DFT results

Crystal, Space group, System, observed, Functional, Remark, Result
CrTe2 (chromium ditelluride), "C2/m, monoclinic", spins parallel, CrTe2 (P-3m1): saturation moment per atom 0.7 μB (magnetisation), HSE, -, net magnetic moment μ 0.88 μB per atom
CFN, "Pmmn, orthorhombic", -, -, HSE06+D3, -, electron effective mass 0.72 m_0
SnSr2O2S2, "C2/m, monoclinic", -, -, r²SCAN, -, a 12.18 angstrom; cell length b 3.831 angstrom; c 7.024 angstrom; crystal density 4.621 g/cm3; avg. NN distance rNN 2.302 angstrom; angle β between the conventional lattice vectors a and c 121.2 deg
NiIr2W3, "P4/mmm, tetragonal", -, -, HSE, -, compression modulus 338 GPa
Sn2VSe6, "C2/m, monoclinic", +1% uniaxial strain along [010], -, r2SCAN+D3(BJ), -, longest V–neighbour distance in the first coordination sphere 2.569 angstrom; mean strain normal to the load axis -0.344 %
Sn2ZrPbO7, "P2_1/m, monoclinic", -, -, MACE-MPA-0 (machine-learned potential), without LO-TO splitting, maximum zone-center phonon frequency (no LO-TO splitting) 747 1/cm
GaBSbAs, "Pmm2, orthorhombic", -, -, LDA, -, reflectivity at 589 nm 42.49 %; RI at 589 nm 4.495; k (589 nm) 1.033; RI at 193 nm 1.029; k (193 nm) 2.621
3R-copper indium oxide, -, -, -, B3PW91, -, calculated energy gap 2.08 eV
GaNi8, "I4/mmm, tetragonal", -, -, GGA-PBEsol, without LO-TO splitting, maximum zone-center phonon frequency (no LO-TO splitting) 276 1/cm
Zn6FePtBa2, "Fm-3m, cubic", -, -, PBEsol+DMFT, -, calculated energy gap 0.00 eV
h-zirconium ruthenium phosphide, -, -, "band gap 0 eV (a metal, no gap)", AM05, -, calculated energy gap 0.00 eV
In8As7Sb, "R3, rhombohedral", +3% uniaxial strain along [11-20], -, SevenNet-0 (machine-learned potential), -, "total energy per atom referenced to zero strain 2.800 meV per atom; σ (uniaxial, tension positive) 1.066 GPa"